r2SCAN meta-GGA predicts that Ta3AlC2 [P63/mmc] (+2.4% (0001) biaxial strain) has a unit-cell parameter a of 3.163 Å, a lattice constant c of 18.87 Å, a crystallographic density Dx of 12.06 g/cm^3, an average nearest-neighbor distance of 2.319 Å, a smallest first-neighbour distance of aluminum of 2.848 Å and a longest Al bond length in the first coordination shell of 3.163 Å. Experimentally, unstrained Ta3AlC2 (MAX phase, P63/mmc) has a = 3.09, c = 19.15 Å. Experimentally, unstrained Ta3AlC2 (P63/mmc) has a density of 12.2 g/cm³ (theoretical density from lattice parameters).

DFT (PBEsol) predicts that Ti3InN [Pm-3m] has a unit-cell parameter a of 4.151 Å, a crystallographic density Dx of 6.327 g/cm^3, an average nearest-neighbor distance of 2.247 Å, a smallest first-neighbour distance of nitrogen of 2.075 Å and a longest N bond length in the first coordination shell of 2.075 Å. Experiment gives it a = 4.19 Å (powder) and a density of 6.15 g/cm³ (cubic, X-ray density).

DFT (PBE) gives FeCoPtNi [Pmmm] (+1.5% (001) biaxial strain, out-of-plane dimension fixed) a total magnetic moment per atom of 1.5 μ_B/atom. Experiment gives unstrained Fe0.25Co0.25Ni0.25Pt0.25 (alloy, Fm-3m) a saturation moment per atom of 1.464 μB (magnetization isotherm at 50 K).

rigid-ion Morse (force field) gives MgZnO2 [P3m1] a cell volume per atom of 9 Å³ per atom.

PET-OMat-S+D3(BJ) (machine-learned potential) gives HfSnSSe3 [P3m1] a lowest optical-branch frequency at the BZ center (negative for an imaginary mode) of 26.76 cm⁻¹.

SevenNet-l3i5 (machine-learned potential) predicts that CuGaO2 [R3m] (-1.2% (10-10) biaxial strain) has an E(ε) − E(0) of 1.217 meV per atom and a direction-averaged in-plane stress σip (positive for tension) of -1.171 GPa.

PET-OMat-S (machine-learned potential) predicts that cubic CsPbBr3 [Pm-3m] (+2% (111) biaxial strain) has a cell volume per atom of 44 Å³ per atom. As measured, unstrained CsPbBr3 (Pm-3m) has a volume of 40.45 Å³/atom (diffraction).

PET-OMAD-S (machine-learned potential) predicts that InScN2 [Cm] has an arithmetic mean of the Voigt and Reuss shear moduli of 40.24 GPa and a Hill Young's modulus EH of 109.6 GPa.

rev-vdW-DF2 gives Hf2Si4C5 [R-3m] (remark: doubtful: it includes the strain energy of another functional's geometry) an E_form of -0.2 eV atom⁻¹.

DFT (PBE) gives Zn5SSe3Te [Imm2] (+1.6% biaxial strain in the (001) plane, other dimensions held) an E(ε) − E(0) of 4.542 meV per atom and a direction-averaged in-plane stress σip (positive for tension) of 1.834 GPa.

optB88-vdW gives TiVO4 [Cmmm] (+1.5% uniaxial strain along [001]) a DOS within ~0.2 eV of EF of 0.561 states/eV per atom, a spin polarization around the Fermi energy of 99.93 % and a maximum local spin moment of 0.948 Bohr magnetons.

HSE06 hybrid DFT gives NaCuH2S2 [Pccm] a theoretical Eg (direct) of 2.983 eV.

SevenNet-0 (machine-learned potential) gives Sn2GeSi [R3m] a cell volume per atom of 29 Å³ per atom.

MACE-MPA-0 (machine-learned potential) predicts that V8CN [P4/mmm] has an arithmetic mean of the Voigt and Reuss shear moduli of 26.78 GPa, a Hill Young's modulus EH of 76.99 GPa, a c11 of 272.7 GPa, a c12 of 167.5 GPa, a c13 of 173.2 GPa and a c33 of 275.6 GPa.

DFT-LDA predicts that a 2D slab of SbVS4 has an E_form of -0.6 eV atom⁻¹.

r2SCAN meta-GGA predicts that Zn3Bi2 [Pn-3m] (with the lattice vectors of Zn3Sb2) has an average nearest-neighbor distance of 2.719 Å and a mean distance d_avg of the 6 nearest atoms from the Bi site of 2.719 Å.

MACE-MPA-0 (machine-learned potential) predicts that BaSrRu2O6 [Amm2] (-1.2% biaxial strain in the (001) plane) has an E(ε) − E(0) of 3.053 meV per atom and a direction-averaged in-plane stress σip (positive for tension) of -3.096 GPa.

DFT-LDA predicts that Zr2SeTe3 [P-3m1] (P-3m1 ordered phase, 5% dissimilar pairs) has a theoretical band gap of 0.0 eV.

DFT (PBEsol) predicts that ZnMnTe2 [Pmmm] (with the lattice vectors of CdMnTe2) has a total magnetic moment per atom of 0.0 μ_B/atom.

HSE06 hybrid DFT predicts that a 2D slab of GeSb2S4 (remark: doubtful) has a valence band maximum below the vacuum level of 6.1 eV.

SevenNet-0 (machine-learned potential) gives Zr2VC [P63/mmc] a cell volume per atom of 18 Å³ per atom.

r2SCAN meta-GGA gives a sheet of Hf2TiSe6 a conduction band minimum below the vacuum level of 5.3 eV.

DFT (PBE) predicts that MgHgSe2 [P63mc] has a cell volume per atom of 29 Å³ per atom.

DFT (PBEsol) predicts that hcp Ir [P63/mmc] (+2% (0001) biaxial strain, out-of-plane dimension fixed) has a lowest optical-branch frequency at the BZ center (negative for an imaginary mode) of 120.7 cm⁻¹.

DFT (PBE) predicts that LuTaO4 [P-4m2] (remark: doubtful) has an average electron effective mass of 0.69 m₀.

DFT (PBEsol) gives wurtzite CdS [P63mc] an average electron effective mass of 0.11 m₀. Experimentally, CdS (P63mc) has an electron mass of 0.205 m_e (wurtzite, single crystal, exciton magneto-absorption).

HSE06@PBE gives BaSrHf2O6 [Fm-3m] a theoretical Eg (direct) of 5.384 eV.

PBE+D3(BJ) gives InGa3Se2S2 [P3m1] an incompressibility of 31 GPa.

DFT-LDA gives GaAlSb2 [P-4m2] (remark: without LO-TO splitting) a highest optical phonon frequency at Γ of 334 cm⁻¹.

PET-OMat-S (machine-learned potential) predicts that Ga2AlSb3 [Cc] has a cell volume per atom of 30 Å³ per atom.

DFT (PBE) gives Nb3Mn3Al2 [R3m] a total magnetic moment per atom of 0.6 μ_B/atom.

TPSS gives Tl3AsO3 [R3m] an average electron effective mass of 0.57 m₀.